Cr2MnZnF8 (C2/m) by r2SCAN meta-GGA (remark: not the ground state) -> largest local spin magnetic moment μ_spin 4.388 μ_B
monoclinic Lu2Si2O7 (C2/m), Nb_{Si}, 1 out of 6 by DFT (PBEsol) (remark: doubtful: two programs disagree under PBEsol) -> largest local spin magnetic moment μ_spin 0.410 μ_B
hexagonal Mg14MnGa (P-6m2), neutral N_{i}, 48 atoms/cell by HSE06 hybrid DFT -> largest local spin magnetic moment μ_spin 4.613 μ_B
triclinic Mn2V2O7 (P-1) by r2SCAN+rVV10 -> largest local spin magnetic moment μ_spin 4.158 μ_B; vs observed: Mn2V2O7 (alpha, triclinic, P-1): ordered moment 5.19 μB (single crystal, for Mn, 4 K, single-crystal neutron diffraction refinement)
BaSrZrMnO6 (F-43m) by WC (remark: not the ground state) -> largest local spin magnetic moment μ_spin 2.509 μ_B
tetragonal Ti2VO6 (P4_2/mnm) by r2SCAN meta-GGA -> largest local spin magnetic moment μ_spin 0.846 μ_B
(0 0 1) tetragonal CrBr2 surface (P4_2/mnm), 9.4 Å thick by r2SCAN meta-GGA -> largest local spin magnetic moment μ_spin 3.832 μ_B
rhombohedral VMo2CrO6 (R3) by DFT (PBEsol) (remark: doubtful) -> largest local spin magnetic moment μ_spin 0.224 μ_B
(0 0 1) monoclinic CuZrF6 surface (C2/m), 12.4 Å thick by DFT (PBEsol) -> largest local spin magnetic moment μ_spin 0.783 μ_B
(1 1 0) cubic ScCo surface (Pm-3m), 6.5 Å thick by HSE03 -> largest local spin magnetic moment μ_spin 1.658 μ_B
cubic perovskite PrAlO3 by PBEsol+U+SOC -> largest local spin magnetic moment μ_spin 1.860 μ_B, maximum absolute local orbital moment 2.356 μ_B
(1 0 0) tetragonal YbFe2Ge2 surface (I4/mmm), 7.7 Å thick by HISS (remark: doubtful: the result may owe much to the strain of another method's geometry) -> largest local spin magnetic moment μ_spin 2.700 μ_B